| Formula | Space group | Case | measured | Theory | Remark | Volume [Å³/atom] |
|---|---|---|---|---|---|---|
| ScInO<sub>3</sub> | No. 155 | at p = 4 GPa | - | DFT (PBEsol) | - | 11.9 |
| NbTaC<sub>2</sub> | No. 123 | - | - | DFT (LDA) | - | 10.8 |
| chalcopyrite CuInS<sub>2</sub> | No. 122 | -2% isotropic strain within the (001) plane | unstrained CuInS2 (I-42d): volume 21.04 Å³/atom (diffraction) | DFT (PBE) | - | 21.5 |
| Mn3Co2Ni | P4/mmm | -1.6% biaxial strain in the (001) plane | - | DFT (PBE) | - | 11.8 |
| In3Ga2As5 | R3m | +0.8% biaxial strain in the (11-20) plane | - | DFT (r2SCAN) | - | 26.5 |
| Ag2TeO3 | C2/m | - | Ag2TeO3 (P21/c): volume 15.13 Å³/atom (diffraction) | DFT (PBE) | - | 20.4 |
| Pd<sub>8</sub>Ge<sub>3</sub>Si | No. 25 | at p = 4 GPa | - | MACE-MPA-0 (machine-learned potential) | - | 14.8 |
| Li<sub>2</sub>AgSn | No. 216 | - | volume 17.58 Å³/atom (diffraction) | PBEsol+D3(BJ) | - | 16.1 |
| Pb6SnSe7 | I4/mmm | +1% uniaxial strain along [001] | - | DFT (PBE) | - | 30.0 |
| AuGaSe<sub>2</sub> | No. 156 | - | - | PET-OMAD-S (machine-learned potential) | - | 24.9 |
| Ga<sub>2</sub>AlP<sub>2</sub>As | No. 156 | - | - | DFT (r2SCAN) | - | 21.1 |
| BaSrHfPbO<sub>6</sub> | No. 25 | - | - | DFT (r2SCAN) | doubtful | 14.8 |
| Hf<sub>3</sub>Si<sub>3</sub>N<sub>8</sub> | No. 5 | - | - | DFT (PBEsol) | - | 11.6 |
| cubic Li3Bi | Fm-3m | - | - | DFT (PBEsol) | - | 18.6 |
| α-MoB<sub>2</sub> | No. 191 | - | volume 8.27 Å³/atom (diffraction) | vdW-DF-cx | - | 8.7 |
| Ga<sub>7</sub>AlAs<sub>8</sub> | No. 156 | - | - | GFN1-xTB (tight binding) | - | 23.7 |